First-principles data

Task: estimate the AM05 result for alpha-AgGaO2 (R-3m).
Answer: elastic constant C33 427 GPa, elastic constant C44 17.2 GPa and elastic constant C66 76.5 GPa

Q: What does PBE+D3 give for γ-CuI (F-43m) (remark: of the electrons alone, at long wavelengths)?
A: The refractive index is 2.54 and the birefringence is 0.000.
In experiments on it, the refractive index is 2.346 (at 589.3 nm).

Task: estimate the rVV10 result for barium nickel tungstate (Fm-3m).
Answer: spin moment of Ni 1.57 μB
Measurements on it find an ordered moment of 2.3 μB (perovskite, for Ni, neutron diffraction).

Task: estimate the vdW-DF2 result for lithium nickel phosphate (Pnma) (remark: in its own antiferromagnetic order).
Answer: net moment 0.00 μB per atom

Q: What does optB88-vdW give for Ga4SnS7 (Pc)?
A: The calculated least direct gap is 2.39 eV.
In experiments on Ga4SnS7 (Pc), the band gap is 3.1 eV.

Task: estimate the optB88-vdW result for diiridium trisulfide (Pbcn).
Answer: energy of formation -0.44 eV per atom
Measurements on it find a formation enthalpy of -234 kJ/mol.

Q: What does HSE06 with spin-orbit coupling give for BiCdClO2 (P21/m) (geometry: r2SCAN-rVV10)?
A: The calculated least direct gap is 4.19 eV.

Task: estimate the revTPSS result for corundum-type dititanium trioxide.
Answer: energy of formation -2.94 eV per atom
Experiment gives Ti2O3 (R-3c) a formation enthalpy of -1520.9 kJ/mol (β, 298 K).

Task: estimate the PBEsol+U, on the crystal relaxed again in that result for inverse spinel NiFe2O4 (Imma) (remark: the highest of several in any direction).
Answer: LO phonon at Γ 680 cm⁻¹

Q: What does LAK give for ilmenite iron titanium trioxide?
A: The volume is 10.5 Å³ per atom.
Measurements on it find a volume of 10.53 Å³/atom (diffraction).

Q: What does rev-vdW-DF2 give for NaI (Fm-3m)?
A: The elastic constant C33 is 36.4 GPa, the elastic constant C44 is 7.5 GPa and the elastic constant C66 is 7.5 GPa.
Experiment gives NaI (Fm-3m) a C44 of 7.33 GPa (cubic, single crystal).

Task: estimate the optB88-vdW result for B3 beryllium selenide.
Answer: calculated least direct gap 4.24 eV
As measured, BeSe (F-43m) has a smallest direct gap of 5.5 eV (zincblende, direct gap at zone centre).

Task: estimate the vdW-DF-cx result for antimony selenide iodide (Pnma).
Answer: energy of formation -0.32 eV per atom
As measured, it has a formation enthalpy of -77.31 kJ/mol (powder, 298 K, electromotive force).

Q: What does DFT (LDA) give for delta3-molybdenum mononitride?
A: The isotropic shear modulus is 243 GPa, the isotropic Young's modulus is 602 GPa, the isotropic Poisson's ratio is 0.241, the elastic constant C11 is 609 GPa, the elastic constant C12 is 222 GPa and the elastic constant C13 is 258 GPa.
Experimentally, it has a shear modulus of 190 GPa (ultrasonic sound velocities).

Task: estimate the revPBE+D3 result for clinopyroxene CrGe2LiO6 (P21/c).
Answer: calculated least direct gap 1.96 eV

Task: estimate the DFT-HSE06 result for dinickel orthosilicate (Fd-3m).
Answer: calculated band gap 4.94 eV